DFT results

Co1 Ni3 Si4 (Pmc2₁, no. 26) was studied in GGA-PBE, where its maximum first-shell Si–neighbour separation r_max equals 2.646 Å.
Within PBEsol0, 10H-zinc(II) sulfide (P6₃mc, no. 186) (at 3 GPa) is found to have a computed band gap Eg of 4.0 eV. Measurements on ZnS (phase not stated) at ambient pressure find a band gap of 3.8 eV (direct).
Within LDA, Ba1 Bi2 Ca2 (P3̄m1, no. 164) is found to have an enthalpy of formation of -1.0 eV atom⁻¹.
Ca2 Hf1 O6 Zr1 (I4/m, no. 87) was studied in HSE06@PBE, where its computed min. direct gap equals 5.871 eV.
Ag1 Se1 (F4̄3m, no. 216) was studied in GGA-PBE (remark: without LO-TO splitting), where its highest Γ-point phonon frequency equals 147 cm^-1.
Within PBE+D3(BJ), 1T-platinum diselenide (P3̄m1, no. 164) (+1.2% uniaxial strain along [1-100]) is found to have a DOS near EF (about ±0.2 eV) of 0.233 states/eV per atom, a strain energy per atom of 1.177 meV/atom and an axial stress under uniaxial loading (tensile positive) of 1.630 GPa.
Within GGA-PBEsol, Al3PAsSb (Cm) is found to have a V/N of 24 Å3/atom.
Al2 Ga1 In1 O6 (R3, no. 146) was studied in PBE0@PBE, where its computed min. direct gap equals 5.512 eV.
Cu1 W1 (R3̄m, no. 166) (-2.25% biaxial strain in the (0001) plane) was studied in GGA-PBE, where its V/N equals 14 Å3/atom.
Within vdW-DF-C09, cubic perovskite sodium niobium oxide is found to have a V/N of 12 Å3/atom. Experimentally, NaNbO3 (Pm-3m) has a volume of 12.24 Å³/atom (diffraction).
Ga8 S1 Se5 Te2 (P3m1, no. 156) (-1% uniaxial strain along [11-20]) was studied in HSE06@PBE, where its computed min. direct gap equals 0.954 eV.
ordered Cd₀.₂Zn₀.₈S (R3m, no. 160) was studied in PET-OMAD-S (machine-learned potential), where its bulk modulus equals 71 GPa.
Ba2 O6 Pb1 Sn1 (P4/mmm, no. 123) (-1% biaxial strain in the (001) plane) was studied in LDA (remark: doubtful), where its DOS near EF (about ±0.2 eV) equals 0.063 states/eV per atom.
C2 Si1 Ti1 (P3m1, no. 156) (+3% biaxial strain in the (0001) plane) was studied in GW (G0W0@PBEsol), where its computed band gap Eg equals 1.8 eV.
Within PET-OMAD-S (machine-learned potential), Al3 As3 P1 Sb1 (Pm, no. 6) is found to have an enthalpy of formation of -0.2 eV atom⁻¹.
Cd1 Se1 Te1 Zn1 (R3m, no. 160) (+1.5% uniaxial strain along [1-100], other dimensions held) was studied in GGA-PBEsol, where its strain energy per atom equals 1.339 meV/atom and its axial stress under uniaxial loading (tensile positive) equals 1.205 GPa.
aluminum nitride (AlN) (Fm3̄m, no. 225) was studied in r²SCAN, where its Hill-averaged shear modulus GH equals 243.5 GPa, its polycrystalline Young's modulus (Hill) equals 565.5 GPa, its C11 equals 476.6 GPa, its C12 equals 179.4 GPa and its C44 equals 339.0 GPa. Experiment gives AlN (P63mc) a shear modulus of 130 GPa. Experiment gives AlN (phase not stated) a Young's modulus of 320 GPa (298 K, sintered engineering ceramic, bending).
Hg2TeS (R-3m) was studied in GGA-PBE (remark: doubtful), where its avg. Fermi velocity vF equals 7.473 10⁵ m/s.
Within GW (G0W0@LDA), MgS (F-43m) (+1.5% uniaxial strain along [111]) is found to have a computed min. direct gap of 4.975 eV.
C1 Pb1 Se1 Sn1 (R3m, no. 160) (at 2 GPa) was studied in r²SCAN, where its V/N equals 26 Å3/atom.
Within GGA-PBEsol, CdZnSe2 (R-3m) is found to have a V/N of 20 Å3/atom.
ordered Ba₀.₅Sr₀.₅O (P4/mmm, no. 123) (at 12 GPa) was studied in GGA-PBEsol, where its lattice constant a equals 3.652 Å, its length of lattice vector c equals 5.160 Å, its density ρ equals 6.199 g/cm^3, its mean nearest-neighbour (NN) spacing equals 2.580 Å, its distance from barium to the closest atom in its first coordination shell equals 2.580 Å and its maximum first-shell Ba–neighbour separation r_max equals 2.582 Å.
As3 Ga2 N1 Sc2 (I4/mmm, no. 139) (on the lattice of Sc2In2As3N) was studied in PBEsol+SOC, where its DOS near EF (about ±0.2 eV) equals 0.211 states/eV per atom.
ordered Ge₀.₂₅Si₀.₇₅O₂ (Cmmm, no. 65) (+1.12% shear strain between [010] and [001]) was studied in HSE06@PBE, where its computed band gap Eg equals 5.9 eV.
Fe1 La2 Mn1 O6 (Fm3̄m, no. 225) was studied in GGA-PBE (remark: doubtful), where its density ρ equals 6.835 g/cm^3, its mean nearest-neighbour (NN) spacing equals 2.085 Å, its lattice constant a equals 7.780 Å and its average of the 6 shortest interatomic distances from the Fe site equals 1.980 Å.
cubic CaVO₃ (at 6 GPa) was studied in PBE+U, where its DOS near EF (about ±0.2 eV) equals 0.259 states/eV per atom and its spin polarization near the Fermi level equals 100 %.
Br2 Cu1 Li1 (P4̄m2, no. 115) (-0.75% biaxial strain in the (001) plane) was studied in PBE+D3(BJ) (remark: without LO-TO splitting), where its highest Γ-point phonon frequency equals 344 cm^-1.
Ag1 In1 Sn1 (Cm, no. 8) was studied in r2SCAN+rVV10 (remark: doubtful), where its DOS near EF (about ±0.2 eV) equals 0.327 states/eV per atom.
Within LDA, a two-dimensional crystal of As2 Ge1 Pb1 is found to have a computed band gap Eg of 0.0 eV.
Al1 Co2 Ir1 Ti2 (Amm2, no. 38) (+1.5% biaxial strain in the (100) plane) was studied in GGA-PBE, where its DOS near EF (about ±0.2 eV) equals 0.736 states/eV per atom.
B2 Co1 Fe2 Ni1 (Fmm2, no. 42) (+0.75% biaxial strain in the (001) plane) was studied in LDA, where its V/N equals 8 Å3/atom.
Ni1 O9 Sn3 Sr2 (Fmm2, no. 42) was studied in PBE+U, where its enthalpy of formation equals -2.2 eV atom⁻¹.